Computed values

According to MACE-MPA-0 (machine-learned potential), RbICl2 [P63/mmc] has a formation energy of -1.26 eV/atom. When RbICl2 (Pnma) is measured, the formation enthalpy is -491.3 kJ/mol (powder, reaction calorimetry with aqueous silver nitrate).